Simulation summary

ordered GeSe0.5Te0.5 in Pmn2_1, under biaxial strain of -1.2% in the (010) plane by r²SCAN+rVV10 => volume 25.7 Å³/atom
LuVAsO in Pmma by DFT-r2SCAN => volume 17.9 Å³/atom
MgGa2GeO6 in R-3 by DFT-HSE06 => volume 10.4 Å³/atom
molybdenum(IV) telluride in P6_3mc by rev-vdW-DF2 => volume 24.9 Å³/atom; vs experimental value: MoTe2 (P63/mmc): volume 24.96 Å³/atom (diffraction)
Pt3Ni2CuAl6 in Cmmm, under biaxial strain of -0.75% in the (001) plane by DFT-r2SCAN => volume 13.3 Å³/atom
LaYSi2O7 in C2/m, ordered C2 structure with 67% unlike-atom pairs by DFT-HSE06 => volume 13.7 Å³/atom
Mg3CdZn2S6 in Cm by PET-OMAD-S (machine-learned potential) => volume 21.8 Å³/atom
ordered Cd0.2Zn0.8S0.4Se0.6 in R3m, under biaxial strain of -2.4% in the (0001) plane by Stillinger-Weber (force field) => volume 21.9 Å³/atom
TiRhPtCu in Pmmm, at 1.5 GPa by DFT-r2SCAN => volume 13.7 Å³/atom
TiAl3-type Pd3In, under biaxial strain of -3% in the (001) plane by DFT-PBEsol => volume 15.4 Å³/atom
HfTaNbWC4 in Cm, uniaxial [001] strain of -1% by DFT-HSE06 => volume 11.0 Å³/atom
yttrium oxide iodide in R-3m by rev-vdW-DF2 => volume 23.4 Å³/atom
WNi8 in I4/mmm by MEAM (force field) => volume 11.3 Å³/atom
SnPtO4 in Cmmm, under biaxial strain of -1.5% in the (100) plane by rev-vdW-DF2 => volume 11.5 Å³/atom
Pt2PdNi3 in P3m1 by DFT-HSE06 => volume 13.7 Å³/atom
CdHfNbC in P2/m by DFT-r2SCAN => volume 16.6 Å³/atom
Lu3PdNi2 in P4/mmm by DFT-HSE06 => volume 18.8 Å³/atom
KAlTe2 in P4_2/m, under biaxial strain of +3% in the (001) plane by SOGGA => volume 48.2 Å³/atom
Cu2AlBS4 in Fmm2 by DFT-PBEsol => volume 15.9 Å³/atom
TiVCr2N4 in Pmm2, at a pressure of 3 GPa by PET-OMat-S (machine-learned potential) => volume 8.8 Å³/atom
KZnN3O6 in R3 by DFT-PBEsol => volume 12.1 Å³/atom
ordered PtNiGe0.5Si0.5 in P4mm by MACE-MPA-0 (machine-learned potential) => volume 13.4 Å³/atom
CaCO3 in R32 by vdW-DF-cx => volume 12.5 Å³/atom; vs experimental value: CaCO3 (R-3c): volume 12.25 Å³/atom (295 K, diffraction)
HfCu2Zn in P4/mmm by DFT-r2SCAN => volume 14.5 Å³/atom